Calculated properties

Experimentally, YN (Fm-3m) has a smallest direct gap of 1.45 eV (powder, optical absorption edge). Calculations on B1 YN with HSE06 yield a theoretical minimum direct band gap of 1.512 eV.
With PBEsol, we obtain for AgFe$_{3}$ (Pm$\bar{3}$m) a B$_{0}$ of 180 GPa.
Calculations on AlRuNi (P3m1) with PBEsol yield a formation energy from the elements of -0.16 eV/atom.
As measured, RbBr (Fm-3m) has a band gap of 7.2 eV (rock salt, mostly low-temperature values). Calculations on rock-salt RbBr (Fm-3m) with r2SCAN yield a theoretical band gap of 4.89 eV.
Calculations on HfSiC$_{2}$ (P$\bar{4}$m2) with PBE yield an average volume per atom of 13.3 Å^3/atom.
With r2SCAN, we obtain for beta-Sn (I41/amd) (at 2 GPa) a ρλ figure of merit for basal-plane transport of 8.105 10⁻¹⁶ Ω m² and a ρλ product along [001] of 9.322 10⁻¹⁶ Ω m².
Calculations on Al$_{2}$GaInN$_{4}$ (I$\bar{4}$) with PET-OMAD-S (machine-learned potential) yield an average volume per atom of 11.8 Å^3/atom.
Calculations on InTe (Fm$\bar{3}$m) ((111) biaxial strain, ε$_{∥}$ = -3%, ε$_{⊥}$ = 0) with r2SCAN (remark: doubtful) yield a strain energy of 18.60 meV atom⁻¹.
In experiments on MgCO3 (R-3c), the formation enthalpy is -1112 kJ/mol (298.15 K, aqueous solubility measurements). With MACE-MPA-0+D3(BJ) (machine-learned potential), we obtain for magnesite (MgCO$_{3}$) a formation energy from the elements of -2.27 eV/atom.
In experiments on unstrained Ti (P63/mmc), the volume is 17.66 Å³/atom (diffraction). With MEAM (force field), we obtain for Ti (Fm$\bar{3}$m) (+0.8% biaxial strain parallel to (111)) an average volume per atom of 17.8 Å^3/atom.
With revPBE, we obtain for Ge3Sn (P-4m2) a formation energy from the elements of 0.04 eV/atom.
Calculations on SnAgAu$_{2}$ (P$\bar{6}$m2) with MS2 yield an average DOS within approximately ±0.2 eV of the Fermi level of 0.501 states/eV per atom and an average Fermi velocity of 7.851 10⁵ m/s.
With PBEsol, we obtain for ordered In$_{0.5}$Al$_{0.5}$P (P3m1) (lattice fixed to that of GaAlP$_{2}$) a mean NN distance of 2.322 Å and an average of the 4 shortest interatomic distances from the In site of 2.423 Å.
With LDA, we obtain for ordered Sn$_{0.5}$Ge$_{0.25}$Si$_{0.25}$ (P$\bar{4}$m2) (remark: without LO-TO splitting) a highest phonon wavenumber at q = 0 (without LO–TO splitting) of 349 cm⁻¹.
In experiments on unstrained ZnGeN2 (Pna21), the band gap is 3.3 eV (approximate value). Calculations on ZnGeN$_{2}$ (R$\bar{3}$m) (+1.2% biaxial strain parallel to (0001)) with HSE06@PBE yield a theoretical minimum direct band gap of 2.036 eV.
As measured, Si0.5Ge0.5 (alloy, amorphous) has an optical gap of 1.45 eV (film, hydrogenated a-Si,Ge:H, about 50 at.% Ge, glow discharge, Tauc plot). Calculations on ordered Si$_{0.5}$Ge$_{0.5}$ (P3m1) with r2SCAN yield a theoretical band gap of 0.78 eV.